Simulation summary

compound; space group; system; functional; result; expt.
ZrPbF6; Cmme; -; DFT-r2SCAN; "EST (hole) 0.92 eV; STH level depth 2.51 eV"; -
PdHf2; I4/mmm; -; DFT-r2SCAN; "mass density 13.31 g/cm3; E_hull (compound itself excluded from the hull) -46 meV/atom; cohesive energy (E_coh) 6.12 eV/atom; DOS at the Fermi level 0.58 per eV per atom"; -
ReMo3Hf2; R-3m; -; DFT-PBE; formation energy per atom -0.23 eV/atom; -
Si: silicon with 2 B added and 1 Si removed, structure 88dee1; -; -; our DFT code (PBEsol); E_rel (start = 0) 0.06 eV; -
Sn4Rh2NiMg2; P-3m1; -; DFT-r2SCAN; formation energy per atom -0.32 eV/atom; -
F–Si(O)(O)–O–Si–Cl surface dimer; -; -; DFT-PBE; "combined strain and steric hindrance energy 0.44 eV per dimer; ionisation energy 6.00 eV"; -
Rh2Al2ZnO7; P63mc; -; DFT-r2SCAN; formation energy per atom -2.03 eV/atom; -
Ta2N3F; C2/m; -; DFT-r2SCAN; "mass density 8.46 g/cm3; cohesive energy (E_coh) 6.88 eV/atom"; -
SnPd5S; P4/mmm; -; DFT-PBEsol; net magnetic moment μ 0.00 μB/atom; -
B2 PtHf (100) surface; Pm-3m; -; DFT-PBE; specific surface energy 1.35 J/m^2; -
hexagonal GdCl3; -; -; DFT-r2SCAN; mean atomic volume 24.6 Å³ per atom; volume 24.09 Å³/atom (diffraction)
Ni4AcCa (10-10) surface; P63mc; nonmagnetic calculation; DFT-r2SCAN; WF 2.61 eV; -
GaLiGeO4 (112) surface; P4122; -; band alignment in G0W0 (on r2SCAN's bands); "ionization energy (G0W0) 9.12 eV; G0W0 electron affinity of the most stable surface 3.34 eV"; -
AcCuSe2; Cmc21; -; DFT-HSE06; theoretical direct gap Eg^dir 0.96 eV; -
Pt/Co/Ru(0001) at 200 °C; -; -; RPBE energies in a Boltzmann average over cells with 0 to 3 CO; coverage of CO 0.00 ML; -
SiHClBr2 as modeled; -; -; VASP (PBE-TS); "lattice energy 46.5 kJ/mol; V_mol 87.1 cm³/mol; mass density 2.58 g/cm3"; -